First-principles data

an optimally tuned hybrid with spin-orbit coupling gives tetragonal Ba3Sc2O6 [I4/mmm, tetragonal] a calculated energy gap of 4.13 eV.
HSE predicts that monoclinic LiCdInSe3 [P2_1, monoclinic] has a calculated energy gap of 2.28 eV.
HSE gives orthorhombic AgGaP2Se6 [Pbca, orthorhombic] a calculated energy gap of 2.49 eV. Experimentally, it has a band gap of 2.6 eV (α, orthorhombic).
HSE gives rhombohedral Ba6SnNb4O18 [R-3m, rhombohedral] a calculated energy gap of 4.76 eV.
QSGW gives cubic barium stannate a calculated energy gap of 4.22 eV. As measured, it has a band gap of 2.95 eV (cubic perovskite, single crystal, optical transmission).
r²SCAN gives orthorhombic HfNbC [Imma, orthorhombic] a calculated energy gap of 0.00 eV.
r²SCAN predicts that orthorhombic NiGaAlO4 [Imma, orthorhombic] has a calculated energy gap of 2.23 eV.
HSE gives monoclinic thulium tantalate (TmTaO4) [P2/c, monoclinic] (remark: 4f levels left out) a calculated energy gap of 5.72 eV.
DD-r²SCANH with spin-orbit coupling gives Zn2TeO5 [C2/c] a calculated energy gap of 4.27 eV.
r²SCAN gives Y2Ni2Ga [Immm] a calculated energy gap of 0.00 eV.
G0W0 with spin-orbit coupling gives triclinic In2TeS5 [P1, triclinic] a calculated energy gap of 2.81 eV.
HSE gives tetragonal MgCdZn2Te4 [I-4, tetragonal] a calculated energy gap of 2.31 eV.
r²SCAN+rVV10 predicts that Hf3SiO8 [I-42m] has a calculated energy gap of 5.14 eV.
r²SCAN gives tetragonal TbNi2Ge2 [I4/mmm, tetragonal] (remark: 4f levels left out) a calculated energy gap of 0.00 eV.
r²SCAN gives tetragonal niobium oxyphosphate (NbO(PO4)) [P4/n, tetragonal] a calculated energy gap of 3.82 eV.
r²SCAN gives orthorhombic Mg2TiRh3 [Cmmm, orthorhombic] a calculated energy gap of 0.00 eV.
HSE06+D3 gives orthorhombic calcium titanate a calculated energy gap of 4.01 eV. In the lab, CaTiO3 (Pnma) shows a band gap of 3.6 eV (orthorhombic).
r²SCAN0 predicts that thortveitite-type yttrium disilicate has a calculated energy gap of 7.70 eV.
DD-RSH-CAM with spin-orbit coupling predicts that chalcopyrite CdGeP2 [I-42d] has a calculated energy gap of 1.70 eV. Experiment gives it a band gap of 1.8 eV (chalcopyrite, 77 K, direct, band-band peak, E parallel to c, undoped, photoluminescence).
r²SCANh predicts that orthorhombic Mg2HgS3 [Fdd2, orthorhombic] has a calculated energy gap of 2.79 eV.
HSE predicts that monoclinic Ba2Zr3Nb4O18 [P2_1/c, monoclinic] has a calculated energy gap of 4.87 eV.
G0W0 with spin-orbit coupling predicts that triclinic SrWN3 [P1, triclinic] has a calculated energy gap of 1.95 eV.
an optimally tuned hybrid with spin-orbit coupling gives orthorhombic BiAuO3 [Pnma, orthorhombic] a calculated energy gap of 2.06 eV.
HSE gives orthorhombic Sb4Te3S3 [Pmc2_1, orthorhombic] a calculated energy gap of 0.60 eV.
r²SCAN gives tetragonal LaIrGeO [P4/nmm, tetragonal] a calculated energy gap of 0.00 eV.
HSE predicts that monoclinic Ag2HgGeTe2S2 [C2, monoclinic] has a calculated energy gap of 1.12 eV.
r²SCAN predicts that TiSi [Fm-3m] has a calculated energy gap of 0.00 eV. Experiment gives TiSi (Pnma) a band gap of 0 eV (metallic, no gap).
evGW0 gives YInSe2 [R-3m] a calculated energy gap of 1.70 eV.
r²SCAN0 predicts that tetragonal BaSr4Ca11O16 [I4/mmm, tetragonal] has a calculated energy gap of 5.95 eV.
evGW0 gives rhombohedral Ag24S8BrF7 [R3, rhombohedral] a calculated energy gap of 1.73 eV.
HSE gives tetragonal Ag2CdGeTe4 [I-4, tetragonal] a calculated energy gap of 0.82 eV.
DD-RSH-CAM with spin-orbit coupling predicts that monoclinic BiB15Se16 [Cm, monoclinic] has a calculated energy gap of 1.81 eV.